Computed values

1. cubic cesium lead bromide (Pm-3m), [110] axis strained uniaxially by +1%: GW (G₀W₀@PBE) theoretical band gap 2.40 eV
2. Li8HfO6 (R-3): PET-OMat-S+D3(BJ) (machine-learned potential) (remark: without LO-TO splitting) highest zone-center phonon frequency 703 cm-1
3. rock-salt ZnO (Fm-3m), +0.8% biaxial strain in the (001) plane: GW (G₀W₀@LDA) theoretical band gap 2.54 eV; vs measured: unstrained ZnO (phase not stated): band gap = 3.37 eV (intrinsic ZnO)
4. aluminum tantalate (Cmc2_1), keeping the ScTaO4 lattice: GGA-PBE mean distance to the nearest neighbour 1.862 Å, mean distance from the Al site to its 7 nearest neighbours 2.289 Å
5. paraelectric lithium niobate: MACE-MPA-0 (machine-learned potential) volume 11.2 Å³/atom; vs measured: volume = 10.29 Å³/atom (diffraction)
6. B2 AuZn, under biaxial strain of -1% in the (001) plane: PET-MAD-S 1.6 (machine-learned potential) (remark: without LO-TO splitting) highest zone-center phonon frequency 136 cm-1
7. Al3P2As (P3m1): GGA-PBEsol theoretical band gap 1.21 eV
8. K2OsCl5Br (I4mm): HSE06 largest spin moment on one atom 1.577 μB